DFT results

| Compound | Symmetry | Case | experiment | Method | Remark | Result |
|---|---|---|---|---|---|---|
| orthorhombic benzene (C6H6) | - | +1.5% equibiaxial strain in (010) | - | r2SCAN+D3(BJ) | - | mean electron mass 1.75 electron masses |
| orthorhombic ordered PtGe0.5Sn0.5 | Pmma | - | - | PET-OMat-S (machine-learned potential) | - | energy relative to the Pmmn order 39.24 meV/atom |
| rhombohedral SbGaF6 | R-3 | - | - | hybrid DFT (HSE06) | doubtful | hole mass (harmonic mean over directions) 1.486 m_e |
| tetragonal yttrium palladium antimonide (YPd6Sb) | P4/mmm | under uniaxial strain of -1.2% in the [001] direction | - | DFT (r2SCAN) | - | calculated band gap 0.0 eV |
| MoTi4N5 | I4/mmm | on the lattice of HfTi4N5 | - | DFT (PBEsol) | - | elastic constant C33 549.6 GPa; elastic constant C44 115.0 GPa; Poisson's ratio (Hill average) 0.258; longitudinal speed of sound in a polycrystal 8.747 km/s; transverse speed of sound in a polycrystal 4.998 km/s; elastic Debye temperature 772.6 K |
| trigonal CoRuAl intermetallic | P3m1 | - | - | hybrid DFT (HSE06) | - | net moment 0.9 μB per atom |
| rhombohedral cesium rhodium sulfide (CsRhS2) | R3m | - | - | DFT (r2SCAN) | - | bulk modulus 69 GPa |
| orthorhombic V11Cu intermetallic | Immm | - | - | DFT (PBEsol) | - | volume 13 Å³ per atom |
| trigonal lead magnesium sulfide (PbMgS2) | P3m1 | - | - | DFT (r2SCAN) | - | mean electron mass 0.52 electron masses |
| tetragonal manganese nickel gallium nitride (Mn2NiGaN) | P4/mmm | - | - | MACE-MPA-0 (machine-learned potential) | - | lowest optical phonon at the zone centre (negative if imaginary) 56.68 cm⁻¹ |
| tetragonal silver aluminum sulfide (AgAlS2) | P42/m | - | AgAlS2 (P3m1): volume = 18.14 Å³/atom (diffraction) | WC | doubtful: it relaxed to a cell whose proportions differ from the given one's by over 8% | volume 24 Å³ per atom |
| triclinic BaAgAuSiTe3Se | P1 | - | - | DFT (r2SCAN) | - | hole mass (harmonic mean over directions) 0.321 m_e |
| hexagonal Lu2AsTe | P63/mmc | - | - | WC | - | density of states within about 0.2 eV of the Fermi level 0.415 states/eV per atom |
| AgC5N6H3 | P21/c | +2.4% uniaxial strain along [001] | unstrained AgC5N6H3 (P21/c): volume = 10.72 Å³/atom (273 K, diffraction) | DFT (PBEsol) | - | volume 11 Å³ per atom |
| tetragonal Ba2Mg4Au2ZnCd | P4mm | - | - | HSEsol | doubtful | density of states within about 0.4 eV of the Fermi level 0.504 states/eV per atom |
| ZnCu2GeSe4 | I-4 | - | - | PET-OMat-S (machine-learned potential) | - | lowest optical phonon at the zone centre (negative if imaginary) 60.31 cm⁻¹ |